How well do first-principles methods describe C5H13NO (P212121)?

Volume
- experiment: 8.01 Å³/atom (100 K, diffraction)
- calculated, r²SCAN+rVV10: 7.39 Å³/atom